Computed values

formula & symmetry & case & method & remark & result & experiment \\
\hline
Hf2ZrS3Se3 & - & sheet & GGA-PBE & - & length of lattice vector a 3.721 angstrom; lattice parameter b 19.31 angstrom; mean NN distance 2.597 angstrom; distance between the outermost atomic planes 3.259 angstrom & - \\
Na2WO4 & Fd-3m & -4.5% uniaxial strain along [111] & r²SCAN0 & - & calculated lowest direct bandgap 7.886 eV & - \\
NbW$_3$ & P4/mmm, #123 & - & PET-OMAD-S (machine-learned potential) & - & volume per atom 16.1 Å³/atom & - \\
ordered Sn$_{0.3}$Si$_{0.7}$ & R3m, #160 & +3% uniaxial strain along [11-20] & GGA-PBEsol & - & volume per atom 24.3 Å³/atom & - \\
NbMoS$_2$Se$_2$ & P-6m2, #187 & - & r²SCAN+rVV10 & - & density of electronic states g(E) within roughly 0.2 eV on either side of the Fermi level 0.523 states/eV per atom & - \\
NiSc & Pm-3m, #221 & +3% biaxial strain in the (001) plane & LDA & without LO-TO splitting & highest Γ-point phonon frequency 186 cm^-1 & - \\
simple cubic Sb & - & at 1.5 GPa & r²SCAN+rVV10 & - & volume per atom 28.4 Å³/atom & Sb (Pm-3m) at ambient pressure: volume = 31.55 Å³/atom (diffraction) \\
CuGe2SnO5 & P3m1 & +0.75% uniaxial strain along [1-100] & rev-vdW-DF2 & - & average transverse strain -0.304 % & - \\
NbMoSe$_3$Te & P3m1, #156 & - & PBE+D3(BJ) & - & volume per atom 21.5 Å³/atom & - \\
Li$_3$Co$_4$O$_4$F$_3$ & I4/mmm, #139 & -1% biaxial strain in the (001) plane & PET-OMat-S (machine-learned potential) & - & E(ε) − E(0) 1.444 meV atom⁻¹; direction-averaged in-plane stress σ$_{ip}$ (positive for tension) -2.520 GPa & - \\
Au$_3$Al$_2$GaTe$_6$ & Cm, #8 & - & PET-OMat-S (machine-learned potential) & - & E$_f$ -0.22 eV per atom & - \\
lonsdaleite-type Sn & - & - & GFN1-xTB (tight binding) & - & volume per atom 34.5 Å³/atom & Sn (I41/amd): volume = 27.05 Å³/atom (diffraction) \\
Zr3W3C5 & Cm & - & MACE-MPA-0 (machine-learned potential) & - & Voigt–Reuss–Hill shear modulus 138.4 GPa; aggregate Young's modulus Y (VRH) 349.6 GPa; Poisson's ratio (Voigt–Reuss–Hill average) 0.263; polycrystalline longitudinal sound velocity 6.354 km s⁻¹; speed of sound (shear waves, polycrystal) 3.605 km s⁻¹; θ$_D$ from elastic constants 513.6 K & - \\
InPO$_4$ & Pnma, #62 & - & r²SCAN & - & length of lattice vector a 8.926 angstrom; lattice parameter b 6.927 angstrom; c-axis length 4.827 angstrom; mass density 4.669 g/cc; mean NN distance 1.621 angstrom; minimum first-shell distance around In 2.062 angstrom & InPO4 (Cmcm): density = 4.9 g/cm³ \\
Ba$_2$Zr$_2$Se$_3$Te$_3$ & Amm2, #38 & - & PET-OMat-S (machine-learned potential) & - & volume per atom 32.5 Å³/atom & - \\
IrCoAl$_2$ & Fm-3m, #225 & +2% uniaxial strain along [111], other dimensions held & LDA & - & density of electronic states g(E) within roughly 0.2 eV on either side of the Fermi level 0.413 states/eV per atom; average Fermi velocity 3.574 10⁵ m/s & - \\
ordered Ta$_{0.5}$Nb$_{0.5}$Sb & Imm2, #44 & - & PET-MAD-S 1.6+D3(BJ) (machine-learned potential) & - & E$_f$ -0.10 eV per atom & - \\
Sn3SiGe4 & P3m1 & +1.5% biaxial strain in the (0001) plane & PET-MAD-S 1.6 (machine-learned potential) & - & volume per atom 27.8 Å³/atom & - \\
ordered In$_{0.75}$Al$_{0.25}$N & Pm, #6 & - & PBE0@PBE & - & calculated lowest direct bandgap 1.976 eV & - \\
ScSi$_2$TaO$_8$ & I-4m2, #119 & - & revTPSS & doubtful: it includes the strain energy of another functional's geometry & E$_f$ -2.97 eV per atom & - \\
CoNiAl$_2$ & Pmm2, #25 & -0.5% uniaxial strain along [001] & SCAN & - & density of electronic states g(E) within roughly 0.2 eV on either side of the Fermi level 0.501 states/eV per atom; average Fermi velocity 3.746 10⁵ m/s & - \\
WTi$_3$O$_8$ & C222, #21 & - & SevenNet-0 (machine-learned potential) & - & Voigt–Reuss–Hill shear modulus 39.19 GPa; aggregate Young's modulus Y (VRH) 108.8 GPa & - \\
Hg2TeS & R-3m & on the lattice of Ga2TeS & LDA & - & density of electronic states g(E) within roughly 0.2 eV on either side of the Fermi level 0.485 states/eV per atom; average Fermi velocity 7.271 10⁵ m/s & - \\
MnFeCo$_2$Ni$_4$ & P-4m2, #115 & - & PET-OMat-S (machine-learned potential) & - & E$_f$ -0.06 eV per atom & - \\